Computed values

compound	space group	method	energy of formation [eV/atom]	lab value
Zr₂Au₆Zn	C2/m	DFT (r2SCAN)	-0.47	-
Na₂Li₅Sn₄	R3̄m	DFT (r2SCAN)	-0.28	-
TlHgIrF6	P-31c	DFT (r2SCAN)	-1.67	-
DyCr₆Ge₆	Amm2	DFT (r2SCAN)	-0.20	-
CaTe2F10	C2/c	r2SCAN+rVV10	-2.73	-
HfSn₂	Fddd	DFT (r2SCAN)	-0.26	-
β-Li₃N	-	DFT (r2SCAN)	-0.44	Li3N (P6/mmm): formation enthalpy -166.1 kJ/mol (powder, high-temperature oxide melt drop solution calorimetry)
LiSr₂CuAs₂	P6̄m2	DFT (r2SCAN)	-1.06	-
TiNiRhGe	I-4m2	DFT (r2SCAN)	-0.64	-
LiY₆In₅	Cmmm	DFT (r2SCAN)	-0.56	-
YAgS2	P2/m	DFT (r2SCAN)	-1.55	-
Ba₂PdAu₂	C2/m	DFT (r2SCAN)	-0.74	-
Ba₂U₃S₈	C2/m	r2SCAN+rVV10	-1.98	-
RbLi₂IBr₂	P2₁/m	r2SCAN+rVV10	-1.67	-
InCrBr₂Cl	P4/mmm	r2SCAN+U+rVV10	-0.94	-
YbZn2Sb2	P-3m1	r2SCAN+rVV10	-0.53	-
Sb₃AsSe₆	P2₁/m	r2SCAN+rVV10	-0.21	-
CaMgAu₂Zn₂	P3̄m1	DFT (r2SCAN)	-0.56	-
K3MnSc2S6	C2/m	DFT (r2SCAN)	-1.71	-
C₁₇H₁₅NO₂	P1̄	r2SCAN+rVV10	-0.11	-
Sr2MgPt4Al3	P-4m2	DFT (r2SCAN)	-1.01	-
CsOsF₆	R3̄	DFT (r2SCAN)	-2.43	-
Na₂Mn₂Se₃	C2/c	DFT (r2SCAN)	-1.14	-
La₆AsTe₃S₂	C2/m	r2SCAN+rVV10	-2.07	-
Ba₃PdAg₃	C2/m	DFT (r2SCAN)	-0.34	-
antiperovskite Nd3PbN	Pm-3m	r2SCAN+rVV10	-1.08	-
HgUBr₃	R3̄	r2SCAN+rVV10	-1.27	-
Sc₂HfNbN₄	P2/m	DFT (r2SCAN)	-1.92	-
YbPd₅Ga₂	I4/mmm	DFT (r2SCAN)	-0.73	-
La₂Rh₄GeSb₃	P4̄m2	DFT (r2SCAN)	-0.95	-
KMgH₂F	P4/mmm	DFT (r2SCAN)	-1.41	-
Mn₂Pd₈Te	C2/m	DFT (r2SCAN)	-0.33	-